crystal  symmetry  case  method  result
Pb3TeSe2  P-3m1  -  r2SCAN, over all directions  me* 0.17 mₑ
Hf2V3Co  R-3m  -  DFT-r2SCAN  bulk modulus B0 175 GPa
InGa2Te3  C2/m  -  vdW-DF3-opt2  cell volume per atom 32.0 Å3/atom
TiFe  Pm-3m  dilute-limit Cu incorporation  DFT-r2SCAN  Fe-site substitutional solution enthalpy of Cu 0.33 eV; solution energy of Cu on the Fe site at saturation 0.62 eV; misfit volume of substitutional copper on the iron sublattice 2.9 Å^3; binding energy between a vacancy and substitutional copper on the iron site 0.02 eV
Y5Ru2O12  C2/m  -  DFT-r2SCAN  density ρ 5.60 g/cc; signed distance to the hull of all other phases (positive above) -27 meV per atom; cohesive energy (E_coh) 6.55 eV per atom
Sr3Se2O9  P63/mmc  -  DFT-r2SCAN  calculated bandgap 2.63 eV
InTi4Se8  R-3m  neutral In vacancy  r2SCAN+rVV10  vacancy-induced change in total magnetic moment 0.00 μB
W2N  P63/mmc  -  DFT-PBEsol  cell volume per atom 12.0 Å3/atom
NaLiS  P4/nmm  -  DFT-HSE06  calculated bandgap 4.21 eV
ordered In0.25Al0.75Sb  P-43m  -  DFT-HSE06  calculated bandgap 1.51 eV
Ca2Mg(BO3)2  C2/m  -  a hybrid's calculation of manganese's light (HSE06 ΔSCF on r2SCAN+U's structure, scaled to measurement)  emission energy Eem of Mn²⁺ 1.81 eV
La8OsV7O32  P1  -  DFT-HSE06  density ρ 5.36 g/cc; signed distance to the hull of all other phases (positive above) 50 meV per atom
Nb2MoO8  P1  Ti atom occupying a Nb lattice site  the study of a defect (r2SCAN, along one configuration coordinate)  full width at half-maximum (FWHM) of the defect-related PL band at 300 K 0.68 eV; Huang–Rhys parameter S of the defect center 16.9
Al2HfO5  Cmcm  -  a fit to the RPA's screening (on r2SCAN's bands)  screening parameter 1.42 Å⁻¹
BaV2O6  C222  -  HSE06, of the electrons alone, at long wavelengths  birefringence 0.070; refractive index (RI) 1.834
Zr2V3Si4(100)  P21/c  -  RPBE  RPBE molecular adsorption energy of CO -1.51 eV